Computed values

With PET-OMat-S (machine-learned potential), we obtain for Tl3AsSe2S in Cm, #8 (+2.25% biaxial strain in the (001) plane) a cell volume per atom of 31.6 Å³/atom.

With SCAN, we obtain for 4H-GeC in P63mc, #186 (+2% biaxial strain in the (0001) plane, other dimensions held) a direction-averaged hole mass m_h (harmonic mean) of 0.361 m_0, an E(ε) − E(0) of 13.93 meV/atom and an average in-plane normal stress (+ tensile, − compressive) of 9.576 GPa.

With rSCAN, we obtain for Ga2AlAs3 in P3m1 a direction-averaged hole mass m_h (harmonic mean) of 0.164 m_0.

Calculations on AuCrO2 in R-3m, #166 (on the lattice of AgCrO2) with r2SCAN yield a net spin moment of 0.75 μ_B/atom.

With PBE, we obtain for Zr6Au2Cu in C2/m, #12 (+2.4% shear strain between [010] and [100]) a mean nearest-neighbour distance of 2.939 Å, a minimum first-shell distance around Zr of 2.936 Å and a largest Zr–ligand distance in the first coordination shell of 3.359 Å.

With PBE, we obtain for bromellite (BeO) (+2% uniaxial strain along [11-20]) a cell volume per atom of 7.1 Å³/atom. When unstrained BeO (P63mc) is measured, the volume is 6.90 Å³/atom (diffraction).

Calculations on ordered Hf0.5Zr0.5N in P-6m2, #187 (+1.5% biaxial strain in the (10-10) plane) with vdW-DF-C09 (remark: doubtful) yield a Fermi-surface average of v_F of 4.768 10⁵ m/s.

Calculations on ordered Si0.5Sn0.5 in F-43m, #216 (at 2 GPa) with r2SCAN yield a density ρ of 4.614 g/cm^3, a mean nearest-neighbour distance of 2.579 Å and a min. NN distance for Sn of 2.579 Å.

With r2SCAN, we obtain for Hf3Si3N8 in C2 (at 10 GPa) a lattice parameter a of 9.088 Å, a cell length b of 7.251 Å, a c of 6.513 Å, a density ρ of 7.861 g/cm^3, a mean nearest-neighbour distance of 1.778 Å and a minimum first-shell distance around N of 1.684 Å.

Calculations on W2PtNi in Pmmm, #47 (+0.5% biaxial strain in the (001) plane) with PET-OMat-S (machine-learned potential) yield a cell volume per atom of 14.7 Å³/atom.

Calculations on Y3Sc3InN7 in R3m, #160 (+1.5% uniaxial strain along [0001]) with PET-OMat-S (machine-learned potential) yield an E(ε) − E(0) of 2.728 meV/atom and a σ_uniaxial (tensile > 0) of 4.529 GPa.

With SevenNet-0 (machine-learned potential), we obtain for ordered Ta0.5Nb0.5Co3 in P4/mmm, #123 a cell volume per atom of 12.1 Å³/atom.